Simulation summary

Compound, Symmetry, Case, Theory, Remark, Result, lab value
Cu₂MoBr₆, No. 148, -, r2SCAN+rVV10, "doubtful: the run may have ended in a false, metastable or unconverged electronic or spin state; without LO-TO splitting", highest phonon wavenumber at q = 0 (without LO–TO splitting) 231 1/cm, -
Li₂MgHgF₆, No. 146, -, SCAN+rVV10, -, average electron effective mass 0.61 mₑ, -
Ba₂CoAgN, No. 123, -, DFT (LDA), -, calculated VBM–CBM gap 0.00 eV, -
Co₄Mn₃Fe, No. 229, -, DFT-r2SCAN, -, cell length a 5.682 Å; ρ 8.264 g cm⁻³; average nearest-neighbor distance 2.460 Å, -
A15 Ta₃Au, No. 223, "+1% uniaxial deformation along [001], cell otherwise fixed", DFT-PBEsol, without LO-TO splitting, highest phonon wavenumber at q = 0 (without LO–TO splitting) 206 1/cm, -
CaMg₂P₂O₈, No. 148, -, r2SCAN+D4, -, cell volume per atom 10.5 Å³ per atom, -
RbLiSnCl₆, No. 149, -, HISS, -, calculated VBM–CBM gap 5.10 eV, -
RbScPH, No. 186, -, DFT-PBEsol, -, Debye characteristic temperature from elastic data 245.4 K, -
LaYCu₂O₄, No. 164, -, DFT-PBEsol, without LO-TO splitting, highest phonon wavenumber at q = 0 (without LO–TO splitting) 717 1/cm, -
CaSc₂AlO, No. 123, -, DFT-r2SCAN, -, ρ 3.139 g cm⁻³; average nearest-neighbor distance 2.424 Å; cell length a 4.442 Å; lattice parameter c 4.638 Å; average nearest-neighbor distance at the 2-coordinate Sc site 2.221 Å, -
AgCu₃, No. 65, -, DFT-HSE06, -, calculated VBM–CBM gap 0.00 eV, -
SnSiP₂, No. 122, -, DFT-HSE06, without LO-TO splitting, highest phonon wavenumber at q = 0 (without LO–TO splitting) 500 1/cm, -
RbZnBi, P-6m2, -, PET-OMat-S (machine-learned potential), without LO-TO splitting, highest phonon wavenumber at q = 0 (without LO–TO splitting) 152 1/cm, -
SrAu2, Fd-3m, -, DFT-PBEsol, -, cell volume per atom 22.1 Å³ per atom, SrAu2 (Imma): volume 24.15 Å³/atom (diffraction)
RbKH₂, No. 160, -, SevenNet-0 (machine-learned potential), -, lowest q = 0 optical phonon frequency ν_opt (minus sign if imaginary) 57.17 1/cm, -
AlB₄N₅, No. 119, -, GFN1-xTB (tight binding), -, average electron effective mass 2.21 mₑ, -